First-principles data

## Ga2InN3 (I-4m2)
HSE06@PBE results
theoretical smallest direct gap: 1.782 eV

## trigonal CSi (#156)
GFN1-xTB (tight binding) results
theoretical smallest direct gap: 2.930 eV
experiment: CSi (3C, F-43m): smallest direct gap 6.0 eV (298 K)

## monoclinic O$_2$Si (#9), at 9 GPa
DFT-PBE results
theoretical smallest direct gap: 6.370 eV
experiment: O2Si (P42/mnm) at ambient pressure: optical gap 8.75 eV (single crystal, 290 K, optical absorption threshold)

## c-BP, at 10 GPa
DFT-r2SCAN results
theoretical smallest direct gap: 3.699 eV
experiment: BP (F-43m): smallest direct gap 4.25 eV (film, photo- and electroreflectance)

## vacancy-ordered double perovskite Br$_6$Rb$_2$Sn
r²SCAN+rVV10 results
theoretical smallest direct gap: 1.539 eV

## dolomite-type Cd$_{0.5}$Mg$_{0.5}$CO$_3$
HSE06@PBE results
theoretical smallest direct gap: 6.455 eV

## Ga2AlN3 (P3m1), -1% biaxial strain in the (0001) plane
B3LYP results
theoretical smallest direct gap: 4.188 eV
experiment: Ga2AlN3 (alloy, P63mc): band gap 4.09 eV (film, photoluminescence peak)

## Li3As (Fm-3m)
HSE06@PBE results
theoretical smallest direct gap: 3.297 eV